Calculated properties

Experiment gives LuCuSi (P63/mmc) a = 4.13, c = 7.04 Å (diffraction). At the DFT (PBEsol) level, LuCuSi in P63/mmc shows a mass per unit volume of 8.711 g/cm3, a nearest-neighbor distance averaged over all atoms of 2.546 Å, an a-axis lattice constant of 4.065 Å, a unit-cell parameter c of 7.104 Å and an average distance between Lu and its 12 nearest neighbours of 2.943 Å. At the r2SCAN meta-GGA level, LaYIr2As2 in Pmm2 (2 + 2 superlattice) shows an average distance between Y and its 12 nearest neighbours of 3.173 Å. According to DFT (PBEsol), TaNbB4 in P6/mmm (1 + 1 superlattice) has a cell volume per atom of 9.1 Å³/atom. At the MS1 level, Zr2MnZn in P4/mmm shows a R(589 nm) of 51.57 %, an optical constant n at 589 nm of 4.061, an absorption index k at 589 nm of 2.816, an optical constant n at 193 nm of 1.032 and an absorption index k at 193 nm of 2.271. At the DFT-LDA level, CsNaZn2As2 in P4mm (remark: doubtful: it includes the strain energy of another functional's geometry) shows a ΔE_f of -0.39 eV per atom. At the r2SCAN meta-GGA level, ZrSnSi2O8 in P2/c (2 + 2 superlattice) shows a hole effective mass (harmonic mean over directions) of 2.537 m₀ and an optical transition energy (median) of 10.34 eV. According to DFT (PBEsol), Ba2CPNBr2 in Cm has a cell volume per atom of 29.3 Å³/atom. According to BEEF-vdW, ZrHfCrSe in Pmma (2 + 2 superlattice) (remark: doubtful: it includes the strain energy of another functional's geometry) has a ΔE_f of -0.28 eV per atom. At the rSCAN level, NbWB4 in R3m (1 + 1 superlattice) shows a DOS within ~0.4 eV of E_F of 0.233 states/eV per atom. At the BEEF-vdW level, TaPdPtNi in P4/nmm (1 + 1 superlattice) shows a cell volume per atom of 14.9 Å³/atom. According to r2SCAN meta-GGA, TiVB2 in Pmc21 (2 + 2 superlattice) has a mass per unit volume of 5.105 g/cm3, a nearest-neighbor distance averaged over all atoms of 2.031 Å, an a-axis lattice constant of 2.993 Å, a lattice parameter b of 4.455 Å, a unit-cell parameter c of 5.877 Å and an average distance between V and its 7 nearest neighbours of 2.306 Å. According to RPA@r²SCAN, Hf2AuAl in I4/mmm has a ΔE_f of -0.37 eV per atom.